DFT results

Crystal; Symmetry; Case; Functional; Remark; Result; experimental value
monoclinic Ba2Fe3CuGa10; #8; -; DFT-HSE06; doubtful; formation energy from the elements -0.2 eV/atom; -
rhombohedral BiInNi2O6; #146; substitutional Mg on the Bi site, 1 in every 4 substituted; DFT-r2SCAN; -; "density of electronic states g(E) within roughly 0.4 eV on either side of the Fermi level 0.209 states/eV per atom; DOS spin polarization near E_F 39.13 %; total magnetization of the cell 7.022 μ_B; largest atomic spin magnetic moment 1.440 μ_B"; -
NiSnBi; R-3m; -; DFT-r2SCAN; -; formation energy from the elements 0.0 eV/atom; -
monoclinic HgIn2PbBr4; #12; -; DFT (LDA); doubtful: it relaxed to a cell whose proportions differ from the given one's by over 8%; "Voigt–Reuss–Hill shear modulus 9.94 GPa; modulus of elasticity (Hill average) 26.88 GPa; maximum zone-centre vibrational frequency of the computational cell 138.2 cm⁻¹; Poisson's ratio (Voigt–Reuss–Hill average) 0.352; polycrystalline longitudinal sound velocity 2.510 km s⁻¹; isotropic aggregate V_S 1.200 km s⁻¹"; -
monoclinic La2CrO6; #15; -; DFT-HSE06; -; calculated electronic band gap 3.5 eV; band gap 2.39 eV (powder, diffuse reflectance absorption edge)
trigonal Mg3Y3Rh2Zn; #157; substitutional Lu on the Y site, 1 in every 9 substituted; DFT-HSE06; doubtful: it includes the strain energy of another functional's geometry; substitutional energy 0.1 eV; -
cubic BaAu4Bi; #216; substitutional Sr on the Ba site, 25% Sr doping; DFT-r2SCAN; -; density of electronic states g(E) within roughly 0.4 eV on either side of the Fermi level 0.307 states/eV per atom; -
hexagonal Mg2Al3B10; #191; -; vdW-DF; -; density of electronic states g(E) within roughly 0.4 eV on either side of the Fermi level 0.100 states/eV per atom; -
orthorhombic Ba3Ga2Si2; #71; neutral missing Si atom, 35-atom simulation cell, with respect to the elemental phases; DFT-r2SCAN; -; ΔE_f 2.0 eV; -
orthorhombic Sr4TiCoO8; #65; neutral missing O atom (next to 1 Co), 28 atoms/cell; DFT-PBEsol; -; "density of electronic states g(E) within roughly 0.4 eV on either side of the Fermi level 0.308 states/eV per atom; DOS spin polarization near E_F -46.09 %; total magnetization of the cell 2 μ_B; largest atomic spin magnetic moment 1.261 μ_B"; -
trigonal MgHf2Ni4Al; #164; (11-20) facet, 10.3 Å slab; HSEsol; doubtful: it includes the strain energy of another functional's geometry; surface energy γ 2.0 J m-2; -
8H-ZnS; P63mc; Nb substituting for Zn (site 2 of 4), 1 in 24; BEEF-vdW; doubtful: it includes the strain energy of another functional's geometry; substitutional energy 2.6 eV; -
tetragonal SrMg2Ag4; #139; (100) facet, 14.3 Å slab; HISS; doubtful: it includes the strain energy of another functional's geometry; surface energy γ 0.9 J m-2; -
Sc2AsSe; -; (11-20) surface slab, ~10 Å thick ({110} of the parent cubic lattice), outermost Sc replaced by Lu; DFT-HSE06; -; density of electronic states g(E) within roughly 0.2 eV on either side of the Fermi level 0.342 states/eV per atom; -
tetragonal BaMg2Si2; #139; substitutional La on the Ba site, 1 in every 5 substituted; DFT-HSE06; -; substitutional energy -0.3 eV; -
hexagonal Ni3In; #194; substitutional vanadium on the In site, 16.7% V doping; DFT-PBEsol; -; "cell parameter a 5.201 Å; c-axis lattice parameter 4.162 Å; mean distance between the dopant and its 12 nearest neighbours 2.524 Å; change in average atomic volume -2.530 %"; -
orthorhombic barium manganese fluoride; #36; (010) facet, 22.6 Å slab; DFT-r2SCAN; not the ground state; VBM depth below vacuum 4.4 eV; -
tetragonal Ir2Ni4In2C; #123; neutral In-on-Ir antisite, 36-atom simulation cell, with respect to the elemental phases; PET-OMAD-S (machine-learned potential); -; ΔE_f 1.1 eV; -
rhombohedral Sc3IrO; #167; -; SevenNet-0 (machine-learned potential); -; formation energy from the elements -1.6 eV/atom; -
RhPt3; R-3m; -; mBEEF; doubtful: it includes the strain energy of another functional's geometry; formation energy from the elements 0.0 eV/atom; -
TbB6; Pm-3m; (111) surface, 9.4 Å film; optPBE-vdW; -; net spin moment 0.8 μB per atom; -
trigonal Ba2H3Br; #164; substitutional S on the Br site, 1 in every 9 substituted; DFT-HSE06; doubtful: the k-mesh, or the interpolation on it, may be too coarse; "calculated widest gap in the density of states around E_F 2.725 eV; total magnetization of the cell 1 μ_B; largest atomic spin magnetic moment 0.039 μ_B"; -
rhombohedral ZnIn2TiO6; #146; -; DFT-r2SCAN; -; "cell parameter a 5.314 Å; c-axis lattice parameter 14.19 Å"; -
monoclinic MnSbTe; #14; -; PBEsol+SOC; -; "density of electronic states g(E) within roughly 0.4 eV on either side of the Fermi level 0.653 states/eV per atom; largest atomic spin magnetic moment 1.624 μ_B; magnitude of the largest atomic orbital magnetic moment 0.056 μ_B"; -